GeSi4C5 in P3m1, +1% biaxial strain in the (0001) plane, other dimensions held; DFT (PBEsol); effective mass of electrons: 0.34 m0
In3Ga3PAs5 in Pmm2; PET-OMat-S (machine-learned potential); wavenumber of the lowest-lying optical phonon at the Brillouin zone centre (negative if imaginary): 42.70 cm⁻¹
HfZr2TiSi4 in Pmm2; DFT-LDA; heat of formation: -0.6 eV per atom
OsFe5Pt2 in Cmmm; MACE-MPA-0 (machine-learned potential); bulk modulus K: 192 GPa
Cr4ZnSnC2 in P-6m2, with the lattice vectors of Cr4ZnGeC2; DFT-LDA; near-Fermi-level density of states (DOS, window half-width ≈ 0.2 eV): 0.914 states/eV per atom; maximum local spin moment: 0.001 μ_B
SrCaHfTaO6 in I-4; DFT (PBE); near-Fermi-level density of states (DOS, window half-width ≈ 0.2 eV): 0.246 states/eV per atom
Re2SSe3 in P3m1; rev-vdW-DF2 (remark: doubtful: it includes the strain energy of another functional's geometry); heat of formation: -0.1 eV per atom
fluorite MgF2 in Fm-3m; PW91 (remark: without LO-TO splitting); highest phonon wavenumber at q = 0 (without LO–TO splitting): 387 cm⁻¹ [observed: MgF2 (rutile, P42/mnm): highest zone-centre phonon 511.2 cm⁻¹ (single crystal, 300 K, Raman spectroscopy)]
Cr4PtC2P in Ibam; DFT (PBE); maximum local spin moment: 1.050 μ_B
TiMoCN in R3m; DFT (PBE); heat of formation: -0.7 eV per atom
ZrNb2PdSi4 in Pm; DFT (PBE); near-Fermi-level density of states (DOS, window half-width ≈ 0.2 eV): 0.446 states/eV per atom
Zr4CN3 in Pm-3m; MACE-MPA-0 (machine-learned potential); Voigt–Reuss–Hill shear modulus: 156.9 GPa; VRH Young's modulus: 388.2 GPa; c11: 498.4 GPa; c12: 119.8 GPa; c44: 138.4 GPa; Poisson's ratio (Voigt–Reuss–Hill average): 0.237
Pb2Zn2SSe3 in Pm; SevenNet-l3i5 (machine-learned potential); wavenumber of the lowest-lying optical phonon at the Brillouin zone centre (negative if imaginary): 31.51 cm⁻¹
MoN in I4/mmm; optB88-vdW; calculated VBM–CBM gap: 0.0 eV [observed: MoN (P63mc): band gap 0 eV (a metal, no gap)]
Fe3N in P6322, +2% equibiaxial strain in (11-20); DFT (PBEsol); net magnetic moment μ: 1.5 Bohr magnetons per atom [observed: unstrained Fe3N (P6322): net moment 1.5 μB/atom]
Ba2TiNbO6 in P4/mmm; DFT (PBEsol) (remark: without LO-TO splitting); highest phonon wavenumber at q = 0 (without LO–TO splitting): 598 cm⁻¹